YScHf2O7 (C2) | MACE-MPA-0+D3(BJ) (machine-learned potential) | isotropic shear modulus μ (Hill approximation) 26.49 GPa | polycrystalline Young's modulus (Hill) 72.99 GPa | polycrystalline Poisson's ratio ν (Hill average) 0.378 | longitudinal sound speed in the polycrystalline material 4.750 km/s | speed of sound (shear waves, polycrystal) 2.107 km/s | θ_D from the mean sound velocity 285.5 K
ordered InP0.75Sb0.25 (R3m, no. 160) | PET-OMAD-S (machine-learned potential) | isotropic shear modulus μ (Hill approximation) 22.45 GPa | polycrystalline Young's modulus (Hill) 59.39 GPa | c11 91.35 GPa | c12 39.78 GPa | c13 33.34 GPa | c33 107.5 GPa
CdCl2-type NiCl2 | rev-vdW-DF2 | isotropic shear modulus μ (Hill approximation) 16.72 GPa | polycrystalline Young's modulus (Hill) 42.70 GPa | c11 99.25 GPa | c12 29.32 GPa | c13 11.13 GPa | c33 32.96 GPa
In4B2P3Sb3 (P3m1) | PET-OMAD-S (machine-learned potential) | isotropic shear modulus μ (Hill approximation) 28.02 GPa | polycrystalline Young's modulus (Hill) 73.50 GPa | c11 101.5 GPa | c12 43.46 GPa | c13 39.83 GPa | c33 141.3 GPa
wurtzite HgS | PET-OMat-S (machine-learned potential) | isotropic shear modulus μ (Hill approximation) 16.01 GPa | polycrystalline Young's modulus (Hill) 43.40 GPa | c11 72.08 GPa | c12 42.43 GPa | c13 34.64 GPa | c33 84.26 GPa
WMo3S7Te (P3m1) | MACE-MPA-0+D3(BJ) (machine-learned potential) | isotropic shear modulus μ (Hill approximation) 37.97 GPa | polycrystalline Young's modulus (Hill) 95.20 GPa | c11 253.3 GPa | c12 56.47 GPa | c13 10.44 GPa | c33 61.89 GPa
ordered ZnS0.5Se0.25Te0.25 (P3m1, no. 156) | PET-OMat-S (machine-learned potential) | isotropic shear modulus μ (Hill approximation) 25.88 GPa | polycrystalline Young's modulus (Hill) 67.27 GPa | c11 90.24 GPa | c12 39.68 GPa | c13 33.69 GPa | c33 109.9 GPa
Cl2 K1 Tl1 (P-3m1, no. 164) | SevenNet-l3i5 (machine-learned potential) | isotropic shear modulus μ (Hill approximation) 7.22 GPa | polycrystalline Young's modulus (Hill) 18.87 GPa | c11 22.70 GPa | c12 10.87 GPa | c13 12.23 GPa | c33 32.74 GPa
Co4 Mn5 Ni1 (P4/mmm, no. 123) | MACE-MPA-0 (machine-learned potential) | isotropic shear modulus μ (Hill approximation) 95.64 GPa | polycrystalline Young's modulus (Hill) 242.1 GPa | c11 246.0 GPa | c12 134.5 GPa | c13 134.1 GPa | c33 252.2 GPa
epsilon-FeSi (P213) | PET-OMat-S (machine-learned potential) | isotropic shear modulus μ (Hill approximation) 138.1 GPa | polycrystalline Young's modulus (Hill) 342.1 GPa | c11 380.0 GPa | c12 137.1 GPa | c44 150.5 GPa | polycrystalline Poisson's ratio ν (Hill average) 0.238 [lab value: shear modulus = 116.5 GPa (ultrasonic interferometry with synchrotron X-rays), Young's modulus = 312 GPa (polycrystal, 273 K, flexural resonance), C11 = 346.3 GPa (single crystal, 6.5 K, ultrasonic pulse-echo), C12 = 113 GPa (single crystal, 300 K), C44 = 139.2 GPa (single crystal, 6.5 K, ultrasonic pulse-echo)]
Co1 Mn2 Ni1 (Pmmm, no. 47) | MEAM (force field) | isotropic shear modulus μ (Hill approximation) 61.76 GPa | polycrystalline Young's modulus (Hill) 165.5 GPa
Ga1 N3 Sc2 (Immm, no. 71) | PET-MAD-S 1.6 (machine-learned potential) | isotropic shear modulus μ (Hill approximation) 132.7 GPa | polycrystalline Young's modulus (Hill) 328.4 GPa
Ge1 O4 Zr1 (P21/c, no. 14) | MACE-MPA-0 (machine-learned potential) | isotropic shear modulus μ (Hill approximation) 94.74 GPa | polycrystalline Young's modulus (Hill) 242.6 GPa | energy per atom referenced to the P-4m2 structure -143.3 meV/atom
Sc4AsN3 (Cm) | DFT-LDA | isotropic shear modulus μ (Hill approximation) 31.98 GPa | polycrystalline Young's modulus (Hill) 83.93 GPa | polycrystalline Poisson's ratio ν (Hill average) 0.312 | longitudinal sound speed in the polycrystalline material 5.517 km/s | speed of sound (shear waves, polycrystal) 2.883 km/s
Mo2 Ta1 W2 (Cm, no. 8) | PET-MAD-S 1.6 (machine-learned potential) | isotropic shear modulus μ (Hill approximation) 100.4 GPa | polycrystalline Young's modulus (Hill) 258.7 GPa | polycrystalline Poisson's ratio ν (Hill average) 0.288 | longitudinal sound speed in the polycrystalline material 4.715 km/s | speed of sound (shear waves, polycrystal) 2.573 km/s | θ_D from the mean sound velocity 337.6 K
In3GaN3As (P3m1) | GFN1-xTB (tight binding) (remark: doubtful: the cell is unstable against strain in DFT) | isotropic shear modulus μ (Hill approximation) 22.27 GPa | polycrystalline Young's modulus (Hill) 60.37 GPa | c11 101.6 GPa | c12 46.03 GPa | c13 50.26 GPa | c33 136.1 GPa